Computed values

OsP4 [C2221], on the lattice of FeP4 by HSE06 => theoretical E_gap 1.22 eV [experiment: unstrained OsP4 (r, CdP4 type, P21/c): band gap = 0.4 eV (powder, 300 to 500 K, thermal gap, twice the resistivity activation energy, resistivity vs temperature)]
c-BN, +3.6% uniaxial strain along [001], other dimensions held by HSE06 => theoretical E_gap 5.44 eV [experiment: unstrained BN (cubic, F-43m): band gap = 6.0 eV]
LaPdZn2Al [Imm2] by PBEsol+U+SOC => theoretical E_gap 0.00 eV
tetragonal zircon BiVO4 [I41/amd] by HISS => theoretical E_gap 4.23 eV
chalcopyrite AgAlSe2 [I-42d] by PBEsol => theoretical E_gap 1.08 eV [experiment: band gap = 2.55 eV (chalcopyrite)]
SrMgAsO4F [C2/c] by PBEsol+D3 => theoretical E_gap 4.15 eV
Zn7Se4S2Te [Cm], +1.8% shear strain between [001] and [010] by HSE12s => theoretical E_gap 1.98 eV
MgAg2SiSe4 [I-42m] by HISS => theoretical E_gap 2.28 eV
In3Al3P5Bi [Cm] by HSE06 => theoretical E_gap 1.07 eV
Ni2In2Sb [P-3m1], on the lattice of Au2In2Sb by PBEsol => theoretical E_gap 0.00 eV
BiSbS3 [Pmn21] by mTASK => theoretical E_gap 2.08 eV
Mg3N2 [R-3c], at 8 GPa by DD-RSH-CAM => theoretical E_gap 2.95 eV [experiment: Mg3N2 (anti-bixbyite, Ia-3) at ambient pressure: band gap = 2.8 eV]
CaMg2Ga4 [I4/mmm] by HSE06 => theoretical E_gap 0.00 eV
Ti4TaWAl6 [C2/m] by r2SCAN => theoretical E_gap 0.00 eV
Sr2SeTe [R3m] by DD-PBE0 => theoretical E_gap 4.04 eV
V2Fe [P-3m1], at 2.5 GPa by HSEsol => theoretical E_gap 0.00 eV
Zr2Au3 [P4/nmm] by vdW-DF-cx => theoretical E_gap 0.00 eV
BTe [R3m] by evGW@r2SCAN => theoretical E_gap 2.37 eV
LaCo3Pd2 [Cmmm], -3% uniaxial strain along [010], other dimensions held by HISS => theoretical E_gap 0.00 eV
VSi2 [Fddd], -1.5% biaxial strain in the (100) plane by vdW-DF2 => theoretical E_gap 0.00 eV [experiment: unstrained VSi2 (P6222): band gap = 0 eV (a metal, no gap)]
ZnSnPAs [I212121] by revTPSS => theoretical E_gap 0.48 eV
Be2SSe [P-4m2] by TASK => theoretical E_gap 3.72 eV
Ge2AsPSe2 [P-1] by HSE06+D3(BJ) => theoretical E_gap 1.04 eV
SrInClBr2 [P21/m] by LDA => theoretical E_gap 2.80 eV
GaAl3N4 [C2/m], -1.5% biaxial strain in the (001) plane, other dimensions held by M08-SO => theoretical E_gap 8.09 eV [experiment: Al0.75Ga0.25N (alloy, wurtzite, P63mc): band gap = 5.25 eV (film, 300 K, deep-UV photoluminescence)]
MgIn2GeN4 [I-42m], -0.5% biaxial strain in the (100) plane by HSE06 => theoretical E_gap 1.99 eV
LiSnNO [R3m], on the lattice of LiGeNO by HSE06 => theoretical E_gap 2.94 eV
BaCN2 [R-3m] by HSE06 => theoretical E_gap 4.04 eV
Li3PSe4 [Pmn21], at 3 GPa by GW (G₀W₀@HSE06) => theoretical E_gap 3.69 eV
MgLa2TiO6 [C2/m], +1.2% uniaxial strain along [001] by HSE06 => theoretical E_gap 4.91 eV
NiAs-type SnCu [P63/mmc], +4.5% shear strain between [0001] and [11-20] by r2SCAN => theoretical E_gap 0.00 eV
Pb2GeSe2Te [P3m1], on the lattice of Pb2SnSe2Te by HSE06 => theoretical E_gap 1.14 eV